orthorhombic FeTaO$_4$ in Cmcm, orthorhombic was studied in HSE06 hybrid DFT, where its largest on-site spin moment equals 4.255 Bohr magnetons. In the lab, FeTaO4 (P42/mnm) shows an ordered moment of 2.96 μB (for Fe, 77 K).
orthorhombic ordered MnGa$_{0.5}$Al$_{0.5}$(110) in Pmmm, orthorhombic (13.0 Å film) was studied in DFT (PBE), where its largest on-site spin moment equals 2.957 Bohr magnetons.
tetragonal Sr$_2$TiVO$_6$ in P4/mmm, tetragonal was studied in DFT (PBE) (remark: doubtful: the smearing may have much effect on the result), where its largest on-site spin moment equals 0.818 Bohr magnetons.
Within HSE03, rutile MnF$_2$(001) in P4$_2$/mnm, tetragonal (9.9 Å film) (remark: not the ground state) is found to have a largest on-site spin moment of 4.661 Bohr magnetons.
ilmenite NiTiO$_3$(0001) in R$\bar{3}$, rhombohedral (13.8 Å film) was studied in PBEsol+U, where its largest on-site spin moment equals 1.702 Bohr magnetons.
Within AM05, Mo4GaS8 in F-43m is found to have a largest on-site spin moment of 0.009 Bohr magnetons.
Within DFT (PBE), MnZn4Se5 in R3m is found to have a largest on-site spin moment of 4.204 Bohr magnetons.
orthorhombic K$_4$MnZnTe$_4$ in I222, orthorhombic was studied in HSE06 hybrid DFT, where its largest on-site spin moment equals 4.430 Bohr magnetons.
Within DFT (PBE), neutral interstitial O in rhombohedral NiO in R$\bar{3}$m, rhombohedral (28-atom cell) is found to have a largest on-site spin moment of 1.316 Bohr magnetons.
wolframite NiWO$_4$(001) (5.0 Å film) was studied in DFT (PBE), where its largest on-site spin moment equals 1.555 Bohr magnetons.
Cs2MnH5F in I4mm, tetragonal was studied in HSE06 hybrid DFT, where its largest on-site spin moment equals 3.182 Bohr magnetons.
rhombohedral CdFe$_2$Sb$_2$P$_6$O$_{24}$ in R$\bar{3}$, rhombohedral was studied in DFT (PBE), where its largest on-site spin moment equals 4.070 Bohr magnetons.
A slab model of the (11$\bar{2}$0) surface of NaCrSe$_2$ (about 8 Å thick (on the ordered crystal's own axes), with Hg for the outermost Na) was studied in DFT (PBE), where its largest on-site spin moment equals 2.842 Bohr magnetons.
Within PW91+U, Ca2Mn3O8 in C2/m is found to have a largest on-site spin moment of 3.037 Bohr magnetons. As measured, it has an ordered moment of 2 μB (for Mn, 4 K, neutron powder diffraction).
orthorhombic HfVO$_4$ in Pmc2$_1$, orthorhombic was studied in LDA+U, where its largest on-site spin moment equals 1.051 Bohr magnetons.
Within HSE06 hybrid DFT, rhombohedral V$_2$Te$_3$ in R$\bar{3}$, rhombohedral is found to have a largest on-site spin moment of 2.418 Bohr magnetons.
A two-dimensional (2D) nanosheet of rhombohedral MnBi$_2$Te$_4$ in R$\bar{3}$m, rhombohedral (1 layer) was studied in rSCAN, where its largest on-site spin moment equals 4.331 Bohr magnetons.
Within DFT (PBE), P substituting for O (next to 2 Al and 1 Sn) in Ga2Al2SnO8 in C2/m (4.17% P) is found to have a largest on-site spin moment of 0.352 Bohr magnetons.
Within mBJ, neutral H at an interstitial site in 1T-HfS$_2$ in P$\bar{3}$m1, trigonal (under +3% of biaxial strain in the (0001) plane, 27-atom cell) is found to have a largest on-site spin moment of 0.093 Bohr magnetons.
Within DFT-LDA, a neutral vacant Se site (site 2 of 3) in a sheet of ZrSSe (24-atom cell) is found to have a largest on-site spin moment of 0.000 Bohr magnetons.
Within DFT (PBE), CeAgZnAs2 in P3m1 is found to have a largest on-site spin moment of 0.896 Bohr magnetons.
cubic ordered EuSe$_{0.75}$S$_{0.25}$ in Pm$\bar{3}$m, cubic was studied in DFT (PBE), where its largest on-site spin moment equals 7.035 Bohr magnetons.
1T-Li$_2$MnO$_2$(0001) (20.9 Å film) was studied in PBE+U, where its largest on-site spin moment equals 4.494 Bohr magnetons.
A neutral Ga vacancy (site 1 of 2) in Cu4InGa3O8 in C2/m (32-atom cell) was studied in DFT-LDA, where its largest on-site spin moment equals 0.212 Bohr magnetons.
Within DFT (PBE), CsKMnH6 in F-43m is found to have a largest on-site spin moment of 2.823 Bohr magnetons.
monoclinic Na$_2$CeYSe$_4$ in C2/m, monoclinic was studied in PW91, where its largest on-site spin moment equals 0.873 Bohr magnetons.
Within DFT (PBEsol), rhombohedral LaSc$_2$RuO$_6$ in R3, rhombohedral is found to have a largest on-site spin moment of 0.592 Bohr magnetons.
Within WC, corundum-type V$_2$O$_3$ is found to have a largest on-site spin moment of 1.076 Bohr magnetons. In experiments on V2O3 (R-3c), the ordered moment is 1.2 μB (for V).
Within HSE06 hybrid DFT, monoclinic MnZnBr$_4$ in P2/m, monoclinic is found to have a largest on-site spin moment of 4.542 Bohr magnetons.
monoclinic Fe$_5$Co$_2$(110) in C2/m, monoclinic (7.7 Å film) was studied in DFT (PBEsol), where its largest on-site spin moment equals 2.741 Bohr magnetons.
Within DFT-LDA, C38-type MnAlGe(001) (5.8 Å film) is found to have a largest on-site spin moment of 2.002 Bohr magnetons.
Within revPBE, orthorhombic Mn$_2$HgS$_3$(100) in Imm2, orthorhombic (4.1 Å film) is found to have a largest on-site spin moment of 4.551 Bohr magnetons.